Computed values

Within HSE06, on the structure from r²SCAN+rVV10, scandium oxybromide in #62 is found to have an optical dielectric constant ε$_∞$ calculated with HSE06 of 3.45. The (10-10) surface of Zn2Mo3O8 in P63mc was studied in r²SCAN+U, where its γ$_{surf}$ equals 1.93 J m⁻². Ni$_7$O$_8$ in #65 (double counting: following, bands: r2scan, kelvin: 600, wavelength: 633) was studied in r²SCAN+DMFT at 600 K with a U on the anions, where its DMFT reflectance at 633 nm equals 13 %, its DMFT absorption coefficient at 633 nm equals 5.2 per μm, its photon energy at α = 5 × 10⁴ cm⁻¹ for an insulator in DMFT equals 1.9 eV and its solar-weighted absorptance of the 200-nm-thick insulator film from dynamical mean-field theory equals 53 %. Within r²SCAN, SmRhSe$_3$ in #62 is found to have a shear modulus G of 40 GPa and an E of 105 GPa. Within G0W0@r²SCAN, Na2MgNb4O8 in P2/m is found to have a calculated G0W0 direct quasiparticle gap of 2.43 eV. Li$_4$Be$_3$B$_3$ in #229 was studied in r²SCAN, where its shear modulus G equals 44 GPa and its E equals 112 GPa. Within r²SCAN, In$_2$MoS$_2$ in #187 is found to have an intermediate-to-maximum principal plasma frequency ratio of 1, a fraction of incident solar radiation absorbed by a flat surface of 37 %, a luminous transmittance in daylight (10 nm film) of 38 %, a plasmonic quality factor −ε$_1$/ε$_2$ at 633 nm of 0.81, a reflectance R at λ = 633 nm of 65 % and a difference in reflectivity between polarization directions at a wavelength of 633 nm of 16 points. Within r²SCAN, the (221) surface of A15 Ti$_3$Sb is found to have a γ$_{surf}$ of 1.64 J m⁻². Within r²SCAN, chromium sesquisulfide in #167 is found to have an E$_{form}$ of -1.05 eV per atom. When Cr2S3 (phase not stated) is measured, the formation enthalpy is -432.3 kJ/mol (298.15 K). In$_4$S$_3$ in #58 (temperature: 300) was studied in r²SCAN, where its average lattice thermal conductivity κ$_L$ at 300 K without isotope scattering (Boltzmann transport equation, r2SCAN) equals 0.71 W/m·K, its four-phonon scattering rate of heat-carrying phonons normalized to their total rate at 300 K (Boltzmann equation, r2SCAN functional) equals 19.4 % and its Λ$_{50}$ at 300 K (phonon BTE, r2SCAN) equals 9.1 nm. Within HSE06, KOsCl$_6$ in #148 is found to have a calculated minimum direct band gap of 2.22 eV. HgNiO$_2$ in #166 (temperature: 300) was studied in r²SCAN+U, where its relative weight of four-phonon processes in the scattering of heat-conducting phonons at 300 K (r2SCAN+U Boltzmann transport) equals 8.9 %, its phonon mean free path at 50% cumulative lattice thermal conductivity at 300 K (BTE, r2SCAN+U) equals 62.4 nm and its r2SCAN+U isotope effect P = κ$_{pure}$/κ$_{nat}$ − 1 on the lattice thermal conductivity at 300 K equals 2.4 %. Within r²SCAN+rVV10, SnBiSbTe in #160 is found to have a shear modulus G of 24 GPa and an E of 58 GPa. The (331) surface of MnNiSn in #216 was studied in r²SCAN, where its γ$_{surf}$ equals 1.34 J m⁻². Within r²SCAN+rVV10, MgCdI4 in I-4 is found to have an E$_{form}$ of -0.91 eV per atom. Zr4BeB7 in P-6m2 was studied in PBEsol, where its resistivity ρ at 300 K equals 9.5 μΩ-cm. Within HSE06, Lu$_2$Pt$_2$O$_7$ in #227 is found to have a cell volume per atom of 11.6 Å3/atom. LiLa$_2$Ge$_6$ in #38 was studied in r²SCAN, where its width of the photon-energy interval showing hyperbolic behaviour equals 0.05 eV, its C*$_{ab}$ equals 5, its L* value equals 79, its CIELAB red–green component equals 1, its b* value equals 5 and its lowest principal plasma energy equals 2.01 eV. Ca$_4$MgAl$_{10}$C$_{10}$ in #160 was studied in r²SCAN, where its density equals 2.98 g/cm3, its energy relative to competing phases equals 31 meV/atom and its energy of cohesion equals 5.18 eV per atom. nickel molybdate in #63 was studied in r²SCAN+U, where its cell volume per atom equals 12.7 Å3/atom. Hg(NH2)Cl in Pmma was studied in HSE06, where its calculated minimum direct band gap equals 3.98 eV. Within r²SCAN+U, Mg$_4$VO$_5$ in #139 (temperature: 300) is found to have a relative weight of four-phonon processes in the scattering of heat-conducting phonons at 300 K (r2SCAN+U Boltzmann transport) of 7.9 %, a phonon mean free path at 50% cumulative lattice thermal conductivity at 300 K (BTE, r2SCAN+U) of 36.6 nm and a r2SCAN+U isotope effect P = κ$_{pure}$/κ$_{nat}$ − 1 on the lattice thermal conductivity at 300 K of 5.6 %. Within r²SCAN, Ir$_2$Pt$_6$BeSi$_3$ in #115 is found to have an incompressibility of 241 GPa. YSc$_2$Au$_6$ in #71 was studied in r²SCAN, where its incompressibility equals 123 GPa. NbMo$_2$Ga in #216 (no spin) was studied in r²SCAN, where its E$_{form}$ equals 0.01 eV per atom. Within r²SCAN, LiSrO in #129 is found to have a photon-energy span of the optically clear window above the lowest-lying plasmon mode of 0.67 eV, a width of the photon-energy interval showing hyperbolic behaviour of 0.66 eV, a C*$_{ab}$ of 26, a L* value of 50, a CIELAB red–green component of 25 and a b* value of -8. Within PBEsol, LiGaTi$_2$O$_6$ in #8 is found to have an ion-clamped dielectric constant of 5.00, a wavenumber of the lowest optical phonon at the Γ point of 106 cm-1, a maximum zone-center phonon frequency with LO-TO splitting of 784 cm-1, a static birefringence Δn(0) of 3.72 and a lowest polar phonon frequency of 106 cm-1. LaMoO$_3$ in #62 was studied in r²SCAN+U with independent particles and r²SCAN+U's gap, where absorption reaches 1 per μm (remark: 0.31 eV above the gap), where its photon energy at α = 1 × 10⁴ cm⁻¹ equals 3.30 eV. Within r²SCAN+U, Ca$_2$V$_5$O$_{14}$ in #1 is found to have an E$_{form}$ of -2.61 eV per atom. Within r²SCAN, Pb$_2$La$_2$O$_7$ in #227 is found to have a cell volume per atom of 15.2 Å3/atom. Ga$_3$Al$_3$O$_8$ in #2 was studied in r²SCAN, where its incompressibility equals 107 GPa. Within r²SCAN, α-niobium dioxide is found to have an incompressibility of 237 GPa. In the lab, it shows a bulk modulus of 236 GPa (distorted rutile (alpha), single crystal, ultrasonic measurements).